Computed values

* hafnium oxide (Pbca), biaxially strained by +1.6% in the (001) plane: PBE volume 11.9 Å³/atom [observed: unstrained HfO2 (Pbca): volume = 11.04 Å³/atom (diffraction)]
* silver antimony sulfide (R3m): PBEsol lowest optical phonon at the zone centre (negative if imaginary) 42.65 cm⁻¹
* lonsdaleite (carbon) (P6₃/mmc), biaxially strained by -4.5% in the (101̄0) plane: AIREBO (force field) volume 5.1 Å³/atom [observed: unstrained C (P63/mmc): volume = 5.66 Å³/atom (diffraction)]
* Pb₄Si₃C (P3m1): r2SCAN (remark: doubtful: it includes the strain energy of another functional's geometry) formation energy 0.76 eV/atom
* PtPdGe₂ (P2₁): r2SCAN density of states within about 0.2 eV of the Fermi level 0.284 states/eV per atom
* Li₂AuBi (F4̄3m): PBE volume 19.8 Å³/atom [observed: volume = 18.38 Å³/atom (diffraction)]
* CdZnS₂ (P3m1), biaxially strained by +0.5% in the (0001) plane: PBEsol (remark: doubtful) static dielectric constant 9.6
* SrMnSbF (P4/nmm), biaxially strained by -0.75% in the (001) plane: PBEsol magnetic moment 0.00 μB/atom